Calculated properties

With PBEsol, we obtain for Ba4GeBr4 (P-43m) (remark: without LO-TO splitting) a maximum zone-center phonon frequency (no LO-TO splitting) of 129 cm-1.

Calculations on GeBi3SbSe7 (P3m1) with r2SCAN (remark: doubtful: it includes the strain energy of another functional's geometry) yield a ΔE_f of -0.34 eV atom⁻¹.

Measurements on Si (Fd-3m) find a volume of 20.02 Å³/atom (300 K, diffraction). Calculations on R8 Si (R-3) with LDA yield a V/N of 17.4 Å^3/atom.

Calculations on Cd2ZnS2Se (Imm2) with PBEsol yield a ΔE_f of -0.65 eV atom⁻¹.

With rSCAN, we obtain for GaAlSb2 (Cm) a hole effective mass m_h* harmonically averaged over directions of 0.117 m_e.

In the lab, CuGaSe2 (I-42d) at ambient pressure shows a volume of 21.76 Å³/atom (293 K, diffraction). Calculations on chalcopyrite CuGaSe2 (at 6 GPa) with WC yield a V/N of 20.3 Å^3/atom.

Experimentally, TiS (P63/mmc) has a formation enthalpy of -63.4 kcal/mol (298 K). Calculations on TiS (Fm-3m) with MACE-MPA-0 (machine-learned potential) yield a ΔE_f of -1.21 eV atom⁻¹.

With mBJ, we obtain for HgZn5Se6 (Pm) a hole effective mass m_h* harmonically averaged over directions of 0.453 m_e.

Calculations on a sheet of W3S5Se (+1.5% uniaxial strain along a shortest lattice vector) with GFN1-xTB (tight binding) yield a strain-induced change in total energy of 2.247 meV/atom and a uniaxial stress (tension positive) of 1.567 N/m.

When BaSrTi2O6 (alloy, Pm-3m) is measured, the smallest direct gap is 3.96 eV (film, optical transmittance). Calculations on BaSrTi2O6 (Amm2) (+1% biaxial strain in the (010) plane, other dimensions held) with rev-vdW-DF2 yield a calculated minimum direct band gap of 2.367 eV.

Calculations on SrZrN2 (R-3m) (-1.6% biaxial strain in the (0001) plane) with PBE yield a V/N of 14.3 Å^3/atom.

Calculations on InZnH3 (Pm-3m) with LDA yield a density of states at the Fermi energy of 0.204 states/eV per atom.